tungsten mononitride (WN) (Pnma) by OFR2 => calculated band gap 0.00 eV
ordered Ta0.5Nb0.5Al2 (F-43m) by GGA-PBEsol => calculated band gap 0.00 eV
CsDyS2 (P6_3/mmc) by r²SCAN => calculated band gap 0.00 eV
ordered Ga0.75In0.25P0.75Sb0.25 (Amm2) by B1WC => calculated band gap 1.08 eV
MgZn6In (P-6m2) by HSE => calculated band gap 0.00 eV
In4AlSb5 (I-4m2), +1.5% shear strain between [110] and [001] by HSE => calculated band gap 0.57 eV
bismuth selenide iodide (BiSeI) (Cmc2_1) by HSE06+D3(BJ) => calculated band gap 2.07 eV; vs experiment: BiSeI (Pnma): band gap = 1.3 eV (experimental value quoted from Springer Materials)
ordered PbS0.25Se0.75 (P4/mmm) by HSEsol => calculated band gap 0.66 eV
hafnium(IV) selenide (HfSe2) (P6_3mc) by optB88-vdW => calculated band gap 0.54 eV; vs experiment: HfSe2 (phase not stated): band gap = 1.13 eV (single crystal, 298 K, indirect, E perpendicular to c, optical transmission)
ordered Hf0.5Zr0.5RhP (R3m) by GW (G0W0@r2SCAN) => calculated band gap 1.66 eV
BaHfN2 (P4/nmm) by HSE => calculated band gap 2.34 eV; vs experiment: band gap = 2.17 eV (polycrystal, optical absorption edge)
CaZn2 (Imma) by HSE => calculated band gap 0.00 eV
ordered Cd0.2Zn0.8Se0.8Te0.2 (R3m), -1.6% isotropic strain within the (11-20) plane by M08-HX => calculated band gap 3.21 eV
ordered GaP0.4Sb0.6 (Imm2), constrained to the In5P2Sb3 lattice by HSE => calculated band gap 0.00 eV; vs experiment: GaP0.4Sb0.6 (alloy, zinc blende, F-43m): band gap = 1.04 eV (film, 300 K, spectroscopic ellipsometry)
ordered In0.25Al0.75P (P3m1) by B1WC => calculated band gap 2.24 eV
ordered SnS1.5Te0.5 (P-3m1), -0.5% isotropic strain within the (0001) plane by DD-r2SCANH => calculated band gap 1.27 eV
Cd6MgTe7 (R3m) by HSE => calculated band gap 1.68 eV
LiCd2GaTe4 (I-42m) by N12 => calculated band gap 1.19 eV
CdGa4P4Se (R3m) by M08-SO => calculated band gap 3.96 eV
barium monosulfide (BaS) (R3m) by GW (G0W0@r2SCAN) => calculated band gap 3.76 eV; vs experiment: BaS (Fm-3m): band gap = 3.81 eV (an indirect gap, at an unstated temperature)
Y3AuNiCuAl3 (P-6) by r²SCAN => calculated band gap 0.00 eV
HgMn3SeTe3 (P3m1) by PBEsol+DMFT (remark: not the ground state) => calculated band gap 0.94 eV
6H hexagonal perovskite Ba3SrTa2O9 by r²SCAN => calculated band gap 4.67 eV
ZrGeSiN4 (Imma) by MS0 => calculated band gap 0.90 eV